In the lab, MgI2 (P-3m1) shows a = 4.14, c = 6.9 Å (CdI2 type). Calculations on CdI2-type MgI2 in P-3m1 with r²SCAN+D4 yield an a-axis length of 4.165 Å and a lattice parameter c of 6.973 Å. When GeS2 (phase not stated) is measured, the band gap is 3.4 eV. With vdW-DF2, we obtain for orthorhombic GeS2 in Fdd2 a calculated bandgap energy of 1.70 eV. Experimentally, TlBr (Pm-3m) has a smallest direct gap of 3.05 eV (optical). With mTASK, we obtain for CsCl-type TlBr in Pm-3m (on the r2SCAN+rVV10 structure) a calculated direct gap Eg^dir of 3.79 eV. In the lab, CoB (Pnma) shows a volume of 7.86 Å³/atom (diffraction). With PET-OMATPES (a learned potential that was trained on r²SCAN), at its own relaxed structure and not DFT's, we obtain for orthorhombic CoB in Pnma an average volume per atom of 7.6 Å^3/atom.